DFT results

| Formula | Symmetry | System | lab value | Method | Result |
|---|---|---|---|---|---|
| ZrHf₂SiO₈ | I-4m2 | -0.75% biaxial strain in the (001) plane | - | GGA-PBEsol | volume per atom 11.9 Å³ per atom |
| Al₂Ti₅C₃ MAX phase | - | +0.5% biaxial strain in the (10-10) plane | - | PET-MAD-S 1.6 (machine-learned potential) | volume per atom 13.3 Å³ per atom |
| yttrium hafnate pyrochlore | - | -1% biaxial strain in the (001) plane | - | MACE-MPA-0+D3(BJ) (machine-learned potential) | elastic strain energy 3.115 meV per atom; average in-plane stress (tensile positive) -3.900 GPa |
| ScInCu₂O₄ | P-3m1 | -0.75% biaxial strain in the (11-20) plane | - | GGA-PBE | unit cell dimension a 3.289 angstrom; unit-cell parameter c 11.50 angstrom; crystal density 5.370 g cm⁻³; average nearest-neighbor distance ⟨d_NN⟩ 1.916 angstrom; shortest Cu nearest-neighbour distance 1.829 angstrom; longest Cu–X distance (X = first-shell neighbor) 1.847 angstrom |
| SnVS₄ | P3m1 | - | - | r2SCAN+rVV10 | maximum site-projected spin moment 1.278 Bohr magnetons |
| VTiO₄ | Cmmm | -3% uniaxial strain along [001] | - | SevenNet-l3i5 (machine-learned potential) | volume per atom 10.5 Å³ per atom |
| GeSc₂Se₂Te₂ | - | two-dimensional structure | - | PET-OMAD-S (machine-learned potential) | mean 2D Young's modulus 94.25 N/m |
| nickel diselenide (NiSe₂) | Pa-3 | +1.5% biaxial strain in the (111) plane | unstrained NiSe2 (Pa-3): volume = 17.67 Å³/atom (diffraction) | GGA-PBEsol | volume per atom 16.8 Å³ per atom |
| Zr₃Hf₂S₁₀ | - | two-dimensional structure, +1.2% biaxial strain in its plane | - | PET-MAD-S 1.6 (machine-learned potential) | elastic strain energy 3.134 meV per atom; mean in-plane stress (σ_xx + σ_yy)/2 (negative in compression) 1.040 N/m |
| PtTl2 | I4/mcm | - | volume = 21.58 Å³/atom (diffraction) | r²SCAN | volume per atom 22.6 Å³ per atom |
| Ga₂PAs | P3m1 | +4.5% biaxial strain in the (0001) plane | - | r²SCAN | effective mass of electrons 0.14 m0 |
| ZrHfSi₂O₈ | Pmm2 | at 7.5 GPa | - | PET-MAD-S 1.6 (machine-learned potential) | volume per atom 9.8 Å³ per atom |